Computed values

According to PET-OMat-S (machine-learned potential), Na$_6$CTe (space group P$\bar{6}$m2, #187) has an atomic volume of 26.0 Å^3/atom. According to r²SCAN, VSrNaO$_4$ (space group Pnma, #62) has a highest spin moment of any atom of 0.000 Bohr magnetons. According to LDA, Pb$_5$SnC$_4$Ge$_2$ (space group P3m1, #156) (pressurized to 2 GPa) has a N(E) within ~0.4 eV of E$_F$ of 0.194 states/eV per atom. According to PBE, Al$_2$Cu$_3$Co$_2$ (space group R3m, #160) (under biaxial strain of +1% in the (0001) plane) has a magnetic moment per atom of 0.39 Bohr magnetons per atom. At the PBE0@PBE level, Ca$_6$Sb$_3$Br$_2$Cl (space group P31m, #157) shows a calculated bandgap energy of 2.69 eV. At the PBE level, InBi (indium monobismuthide) (space group P6$_3$/mmc, #194) shows an atomic volume of 32.0 Å^3/atom. Experimentally, InBi (P4/nmm) has a volume of 29.88 Å³/atom (diffraction). According to PBEsol, a two-dimensional crystal of MoWTe$_4$ (uniaxial strain of -1.5% in the sheet plane, transverse to the shortest primitive vector) has an ionization potential (IP) of 4.82 eV. At the PBE level, PNbO$_4$ (space group Cmcm, #63) shows an isotropic shear modulus μ (Hill approximation) of 78.80 GPa and a Young's modulus E in the Hill approximation of 195.6 GPa. According to r2SCAN+D3(BJ), Ga$_2$AlAu$_3$S$_3$Se$_3$ (space group Cm, #8) has a formation energy from the elements of -0.38 eV per atom. According to SCAN, a two-dimensional crystal of Ga$_4$Te$_2$SeS (+1.2% equibiaxial in-plane strain) (remark: doubtful) has an ionization potential (IP) of 5.68 eV. According to r²SCAN, MoTiN (space group I$\bar{4}$m2, #119) has an a-axis length of 4.246 Å, a lattice constant c of 7.942 Å, a theoretical density of 7.323 g/cm3, an avg. NN distance r$_{NN}$ of 2.093 Å, a shortest bond length from Mo to its first coordination sphere of 2.093 Å and a longest Mo–X distance (X = first-shell neighbor) of 2.125 Å. According to r²SCAN, Ga$_2$GeSiO$_7$ (space group Cm, #8) has a calculated bandgap energy of 3.78 eV. At the r²SCAN level, Al$_2$BaB$_2$O$_7$ (space group R32, #155) shows a calculated min. direct gap of 5.299 eV. Experimentally, it has an optical gap of 6.19 eV. According to PBEsol, B1 hafnium(IV) carbide has a N(E) within ~0.2 eV of E$_F$ of 0.144 states/eV per atom, an isotropic shear modulus μ (Hill approximation) of 193.5 GPa, a Young's modulus E in the Hill approximation of 463.4 GPa, an elastic constant C$_{11}$ of 547.1 GPa, an elastic constant C$_{12}$ of 109.3 GPa and an elastic constant C$_{44}$ of 178.2 GPa. In the lab, it shows a shear modulus of 193 GPa (B1 NaCl), a Young's modulus of 460 GPa, a C11 of 500 GPa, a C12 of 114 GPa (B1 NaCl, 298 K) and a C44 of 180 GPa (B1 NaCl, 298 K). According to LDA, Al$_2$RhCo (space group P4/mmm, #123) (lattice parameters set to RuRhAl$_2$ values) has a magnetic moment per atom of 0.00 Bohr magnetons per atom. At the PET-OMat-S (machine-learned potential) level, Ni$_9$Pt$_2$Co (space group Cmmm, #65) shows an atomic volume of 11.7 Å^3/atom. According to PET-OMAD-S (machine-learned potential), NiPd$_4$Pt$_3$Si$_8$ (space group Pm, #6) (pressurized to 9 GPa) has an atomic volume of 13.7 Å^3/atom. According to PBEsol, Zr$_2$FePbO$_6$ (space group P4/mmm, #123) has a N(E) within ~0.2 eV of E$_F$ of 0.386 states/eV per atom, a spin polarisation in the vicinity of the Fermi level of -100 % and a highest spin moment of any atom of 3.634 Bohr magnetons. According to LDA, cubic dilithium sulfide (under biaxial strain of +3.6% in the (110) plane) has a total (electronic + ionic) dielectric constant of 7.9. At the PBEsol level, A-type gadolinium sesquioxide (-3% uniaxial strain parallel to [1$\bar{1}$00]) shows an a-axis length of 3.638 Å, a lattice constant c of 5.882 Å, a theoretical density of 8.716 g/cm3, an avg. NN distance r$_{NN}$ of 2.268 Å, a shortest bond length from Gd to its first coordination sphere of 2.218 Å and a longest Gd–X distance (X = first-shell neighbor) of 2.636 Å. Experiment gives unstrained Gd2O3 (Ia-3) a density of 7.47 g/cm³. At the HSE06 level, In2AlP3 (space group P3m1) shows a calculated bandgap energy of 1.90 eV. At the vdW-DF-cx level, ZrSiC$_2$ (space group P6$_3$mc, #186) (remark: doubtful: it includes the strain energy of another functional's geometry) shows a formation energy from the elements of -0.03 eV per atom. According to PBEsol, LaCrO3 (space group Pm-3m) (remark: not the ground state) has a highest spin moment of any atom of 2.204 Bohr magnetons. Experimentally, LaCrO3 (Pnma) has an ordered moment of 2.49 μB (powder, for Cr, neutron diffraction). According to LDA, CrI$_2$ (chromous iodide) (space group P2$_1$, #4) (-2% uniaxial strain parallel to [100]) has a highest spin moment of any atom of 3.872 Bohr magnetons. Experiment gives unstrained CrI2 (Cmc21) an ordered moment of 2.95 μB (for Cr, 8 K, time-of-flight neutron powder diffraction). According to PBE+D3(BJ), VReS2Te2 (space group P-6m2) (+0.75% biaxial strain in the (0001) plane) has an atomic volume of 18.9 Å^3/atom. At the PBE level, alpha-MnTe (space group P63/mmc) (+2.4% biaxial strain in the (0001) plane, other dimensions held) (remark: doubtful) shows a total energy per atom referenced to zero strain of 8.130 meV/atom. According to PET-MAD-S 1.6 (machine-learned potential), Pb2SbVO6 (space group Amm2) (+1.5% biaxial strain in the (100) plane) has a total energy per atom referenced to zero strain of 1.623 meV/atom and a mean in-plane stress σ$_∥$ (positive = tensile) of 0.977 GPa. At the PBEsol level, GeSiC$_2$ (space group R3m, #160) (remark: without LO-TO splitting) shows a highest phonon wavenumber at q = 0 (without LO–TO splitting) of 803 cm-1. According to PET-OMat-S (machine-learned potential), Al$_3$P$_2$As (space group C222, #21) ((001) biaxial strain, ε$_∥$ = +2.4%, ε$_⊥$ = 0) has a total energy per atom referenced to zero strain of 12.96 meV/atom and a mean in-plane stress σ$_∥$ (positive = tensile) of 3.793 GPa. According to PET-OMat-S (machine-learned potential), In$_2$Hg$_3$S$_6$ (space group P3m1, #156) (remark: doubtful: it includes the strain energy of another functional's geometry) has a formation energy from the elements of -0.27 eV per atom. At the PBEsol level, β-NaFeO2-type magnesium silicon nitride (+3% uniaxial strain parallel to [100]) shows an a-axis length of 5.435 Å, a unit cell dimension b of 6.389 Å, a lattice constant c of 4.979 Å, a theoretical density of 3.089 g/cm3, an avg. NN distance r$_{NN}$ of 1.830 Å and a shortest bond length from N to its first coordination sphere of 1.738 Å. Measurements on MgSiN2 (Pna21) find a = 5.272, b = 6.473, c = 4.986 Å (300 K, time-of-flight neutron powder diffraction, on the paper's own axes). Measurements on unstrained MgSiN2 (Pna21) find a density of 3.12 g/cm³ (X-ray density, X-ray powder diffraction). At the PET-MAD-S 1.6 (machine-learned potential) level, PbSiBi$_2$ (space group P3m1, #156) shows a lowest zone-center optical phonon frequency (negative if imaginary) of 24.67 cm-1.